DFT results

## iodine [I4/mmm, #139], at 4 GPa
LDA results
volume per atom: 30.6 A^3/atom
measured: I (Cmce) at ambient pressure: volume = 41.15 Å³/atom (100 K, diffraction)

## Mg4IrPtAl2 [P-6m2], -1% biaxial strain in the (0001) plane
r2SCAN results
volume per atom: 17.3 A^3/atom

## NiAs-type AuSn, +2% biaxial strain parallel to (0001)
CHGNet 0.3.0 (machine-learned potential) results
volume per atom: 24.3 A^3/atom
measured: unstrained AuSn (P63/mmc): volume = 22.35 Å³/atom (diffraction)

## zinc selenide, initial structure: zinc blende
r²SCAN-L results
volume per atom: 22.9 A^3/atom
measured: volume = 22.55 Å³/atom (diffraction)

## SrAu2B2 [Fddd]
PBEsol results
volume per atom: 16.7 A^3/atom

## Pb3HfMn2O9 [P-3m1]
SevenNet-l3i5 (machine-learned potential) results
volume per atom: 12.7 A^3/atom

## Ti4IrNi3 [R-3m], -1.6% biaxial strain in the (0001) plane
PBEsol results
volume per atom: 13.3 A^3/atom

## VS [I41md]
r2SCAN results
volume per atom: 13.2 A^3/atom
measured: VS (P63/mmc): volume = 14.21 Å³/atom (diffraction)

## Mg$_{2}$Sn$_{2}$PAs$_{3}$ [P1, #1]
PBEsol results
volume per atom: 26.8 A^3/atom

## NiPd$_{2}$Fe [P4/mmm, #123], +1% biaxial strain parallel to (001)
PBEsol results
volume per atom: 13.0 A^3/atom

## W$_{3}$Pb [Pm$\bar{3}$n, #223]
PET-OMat-S (machine-learned potential) results
volume per atom: 17.6 A^3/atom

## H$_{6}$SeSBr$_{2}$ [R3m, #160], -1% biaxial strain parallel to (0001)
rev-vdW-DF2 results
remark: doubtful: it relaxed to a cell whose proportions differ from the given one's by over 8%
volume per atom: 15.7 A^3/atom